Calculated properties

* cubic NiFeCr₄S₈ (#216): PBE (remark: not the ground state; doubtful) V/N 17.2 Å³ per atom
* trigonal SnSi₅Ge₆ (#156), under biaxial strain of -1.5% in the (0001) plane: r²SCAN V/N 22.0 Å³ per atom
* Zr5CAs4 (R-3m), at 6 GPa: LDA theoretical bandgap energy 0.00 eV
* trigonal ReSn₂S₆ (#164): rVV10 D(E) averaged from about 0.2 eV below to about 0.2 eV above E_F 0.274 states/eV per atom, spin polarization near the Fermi level 51.97 %, highest spin moment of any atom 0.649 μ_B
* SnSiC2 (P-4m2), +0.8% biaxial strain in the (001) plane: MACE-MPA-0 (machine-learned potential) V/N 13.4 Å³ per atom
* hexagonal TaRuN₂ (#174), pressurized to 3 GPa: PBE V/N 11.0 Å³ per atom
* orthorhombic WSnS₂Te₂ (#44), under biaxial strain of +1% in the (100) plane: PBEsol unit-cell edge length a 6.996 angstrom, unit cell dimension b 8.381 angstrom, length of lattice vector c 11.48 angstrom, ρ_calc 6.134 g/cm³, average nearest-neighbor distance 2.555 angstrom, shortest center-to-vertex distance in the Sn coordination polyhedron 2.632 angstrom
* Ga5SbP6 (P3m1), on the lattice of Ga5AlP6: PBEsol theoretical bandgap energy 0.00 eV
* tetragonal Ba₂AuInCl₈ (#99), pressurized to 2 GPa: PBE+D3(BJ) unit-cell edge length a 4.966 angstrom, length of lattice vector c 12.51 angstrom, ρ_calc 4.684 g/cm³, average nearest-neighbor distance 2.713 angstrom, shortest center-to-vertex distance in the Ba coordination polyhedron 3.034 angstrom, maximum first-shell bond length around barium 3.711 angstrom
* GaAl2PAs2 (P3m1), -3.6% biaxial strain in the (0001) plane: PET-MAD-S 1.6 (machine-learned potential) E(ε) − E(0) 31.40 meV atom⁻¹, average of the two in-plane principal stresses (tension taken as positive) -6.717 GPa
* monoclinic MgYGaSnN₄ (#6), same cell size and shape as MgInGaSnN₄: PET-OMat-S (machine-learned potential) Hill-averaged shear modulus G_H 45.94 GPa, E_Hill 124.3 GPa
* rock-salt HfN (Fm-3m): PBE unit-cell edge length a 4.548 angstrom, ρ_calc 13.59 g/cm³, average nearest-neighbor distance 2.274 angstrom, shortest center-to-vertex distance in the N coordination polyhedron 2.274 angstrom, maximum first-shell bond length around nitrogen 2.274 angstrom; vs experiment: a = 4.51 Å (cubic, powder), density 13.8 g/cm³
* cubic Ba₃PbS₄ (#221): optB88-vdW V/N 32.3 Å³ per atom
* tetragonal Ba₂ZrPbO₆ (#123), under biaxial strain of +1.2% in the (001) plane: rSCAN electron effective mass m* 0.22 m0
* cubic Pt₃Al (#221), under biaxial strain of +0.8% in the (001) plane: AM05 D(E) averaged from about 0.2 eV below to about 0.2 eV above E_F 0.695 states/eV per atom, average v_F 3.802 10⁵ m/s
* trigonal Te (#152), pressurized to 4.5 GPa: PBE+D3(BJ) V/N 29.0 Å³ per atom; vs experiment: Te (P3221) at ambient pressure: volume 33.77 Å³/atom (diffraction)
* TaSe2, sheet, -2% biaxial strain in its plane: r²SCAN vacuum work function 5.48 eV
* α-MgSO₄, under biaxial strain of -1.5% in the (001) plane: LAK (remark: doubtful) harmonic mean of the directional hole effective masses 2.019 m0
* MnNiSSe, sheet: r²SCAN D(E) averaged from about 0.2 eV below to about 0.2 eV above E_F 0.442 states/eV per atom
* rhombohedral InAl₃O₆ (#146), under biaxial strain of +1% in the (0001) plane: PBEsol minimum optical phonon frequency ω_min at the Γ point (imaginary modes negative) 172.7 1/cm, one-third of the trace of the high-frequency dielectric tensor 3.738, direction-averaged n(0) 1.933, Δn (n_e − n_o) -0.035
* KLaSn2O6 (P4/mmm), started as Cm: PBE (remark: doubtful: it includes the strain energy of another functional's geometry) formation energy from the elements -2.08 eV atom⁻¹
* Ta2O5 (Cmmm): PBEsol (remark: doubtful) average nearest-neighbor distance 1.936 angstrom, minimum distance from Ta to any other atom 1.903 angstrom
* tetragonal MgCd₂Te₃ (#119): PBE+D3 V/N 34.9 Å³ per atom
* orthorhombic ScCa₂TaO₆ (#25): PBEsol (remark: doubtful) electron effective mass m* 0.79 m0